Calculated properties

At the HSEsol level, IrNi₅ (P6̄2m, No. 189) (under 8 GPa) shows a calculated bandgap of 0.00 eV. According to MACE-MPA-0 (machine-learned potential), Cu₂Ni₇ (C2/m, No. 12) has a bulk modulus of 183 GPa. According to r²SCAN, ordered In₀.₇₅Ga₀.₂₅As₀.₂₅Sb₀.₇₅ (Pm, No. 6) has an average volume per atom of 31.8 Å^3/atom. According to r²SCAN, La₄PdPt₃Si₄ (P1, No. 1) (C2 ordering) has a lattice constant a of 6.046 Å, a lattice constant b of 6.049 Å, a lattice parameter c of 7.904 Å, a crystal density of 8.452 g cm⁻³ and a mean NN distance of 2.695 Å. At the r²SCAN level, Cd₄Se₅Sn (I4̄, No. 82) (lattice fixed to that of Cd₄ZnSe₅) shows a hole effective mass (harmonic mean over directions) of 3.459 m_0. At the HSE level, H₆Rb₃Rh (Fm3̄m, No. 225) shows a lattice constant a of 8.724 Å, a crystal density of 3.654 g cm⁻³, a mean NN distance of 2.061 Å, a shortest Rh–neighbor distance in the first coordination shell of 1.665 Å and a longest center-to-vertex distance in the Rh coordination polyhedron of 1.665 Å. According to r2SCAN+D3(BJ), SbN9 (R-3) has a CBM effective mass of 1.26 m_0. According to rev-vdW-DF2, CO2 (Pbcn) (at 1 GPa) has a calculated smallest valence-to-conduction band gap at the same k-point of 6.444 eV. According to PET-OMAD-S+D3(BJ) (machine-learned potential), ordered BaSe₀.₈Te₀.₂ (I4/m, No. 87) has a c44 of 11.46 GPa, a Poisson's ratio (Hill) of 0.281, a speed of sound (longitudinal, polycrystalline) of 3.584 km s⁻¹, a polycrystalline shear wave velocity of 1.978 km s⁻¹ and a Debye temperature (elastic) of 200.4 K. According to v2-sregTM, Ag₄CdLa₅ (P4/mmm, No. 123) (+2% equibiaxial strain in (001), other strain components zero) has a D(E) averaged from about 0.2 eV below to about 0.2 eV above EF of 1.220 states/eV per atom. According to r²SCAN, FeRu₂V₅ (I4/mmm, No. 139) (ε = +2% along [001], all other strain components zero) has a D(E) averaged from about 0.2 eV below to about 0.2 eV above EF of 0.750 states/eV per atom, a strain energy per atom of 6.891 meV atom⁻¹ and a uniaxial normal stress (compression negative) of 8.694 GPa. At the HISS level, AuHfIr (Cmcm, No. 63) shows a D(E) averaged from about 0.2 eV below to about 0.2 eV above EF of 0.418 states/eV per atom. At the GGA-PBEsol level, Ag₄Au₃In₂ (C2/m, No. 12) shows a formation energy of -0.12 eV per atom. According to r²SCAN, Cu₇Fe (I4/mmm, No. 139) (lattice fixed to that of FePd₇) has a magnetic moment per atom of 0.44 Bohr magnetons per atom. At the r²SCAN level, Hf₂InO (P6₃/mmc, No. 194) shows a crystal density of 12.26 g cm⁻³, a mean NN distance of 2.501 Å, a lattice constant a of 3.105 Å, a lattice parameter c of 15.83 Å and a ⟨dNN⟩ (O site, 6-fold coordination) of 2.309 Å. At the OFR2 level, Ag₂BeF₄ (I4̄2m, No. 121) (remark: doubtful) shows a hole effective mass (harmonic mean over directions) of 2.274 m_0. At the BEEF-vdW level, SrCuGe3 (I4mm) shows a formation energy of -0.30 eV per atom. At the SevenNet-0+D3(BJ) (machine-learned potential) level, O₃Sr₂Zn (P3̄m1, No. 164) (remark: without LO-TO splitting) shows a highest optical phonon frequency at Γ of 451 1/cm. According to evGW0@r2SCAN, Ag₆AsO₈P (R3, No. 146) has a calculated bandgap of 1.92 eV. According to GGA-PBEsol, BC₂Ni₃Sc₆Zn₃ (C2/m, No. 12) has a D(E) averaged from about 0.4 eV below to about 0.4 eV above EF of 0.728 states/eV per atom. According to DD-RSH-CAM, Br₆Cs₂NaSb (Fm3̄m, No. 225) has a calculated smallest valence-to-conduction band gap at the same k-point of 4.354 eV. At the optB88-vdW+U level, Ba₂CuO₆U (Fm3̄m, No. 225) shows a D(E) averaged from about 0.2 eV below to about 0.2 eV above EF of 0.798 states/eV per atom. According to r²SCAN, ordered Al₀.₅Ga₁.₅NAs (R3m, No. 160) has a D(E) averaged from about 0.2 eV below to about 0.2 eV above EF of 0.107 states/eV per atom. According to HSE, Na2MgSnSSe3 (Cm) has a formation energy of -1.00 eV per atom. According to mBEEF, Fe2WCSn (P4/mmm) (+1% biaxial strain in the (001) plane) has a magnetic moment per atom of 0.78 Bohr magnetons per atom. At the HSE level, post-aragonite CCaO₃ (Pmmn, No. 59) shows an average volume per atom of 10.8 Å^3/atom. When CCaO3 (R-3c) is measured, the volume is 12.27 Å³/atom (diffraction). At the HSE level, AsAuSb (P2₁3, No. 198) (under 2 GPa) shows an average volume per atom of 22.1 Å^3/atom. At the r²SCAN level, SZn (P6₃mc, No. 186) (+2.25% strain applied along the [11̄00] axis) shows a lattice constant a of 3.867 Å, a lattice parameter c of 49.56 Å, a crystal density of 4.098 g cm⁻³, a mean NN distance of 2.335 Å, a shortest S–neighbor distance in the first coordination shell of 2.334 Å and a longest center-to-vertex distance in the S coordination polyhedron of 2.353 Å. When unstrained SZn (16-layer polytype, P63mc) is measured, a = 3.82, c = 50.08 Å (diffraction). When unstrained SZn (phase not stated) is measured, the density is 4.04 g/cm³. According to r²SCAN, CSi₅ (R32, No. 155) (biaxial ε∥ = +1%, (0001) plane) has an average volume per atom of 16.6 Å^3/atom. At the HSE level, Fe5Ni7 (Cmmm) shows an average volume per atom of 11.7 Å^3/atom. According to r²SCAN, KNbSe₂ (P6₃/mmc, No. 194) has an isotropic shear modulus μ (Hill approximation) of 40.88 GPa, a polycrystalline Young's modulus (Hill) of 101.0 GPa, a c11 of 117.4 GPa, a c12 of 41.10 GPa and a c13 of 30.22 GPa. According to revTPSS, BeMg₂Te₅Zn₂ (I4̄m2, No. 119) has a calculated smallest valence-to-conduction band gap at the same k-point of 2.045 eV.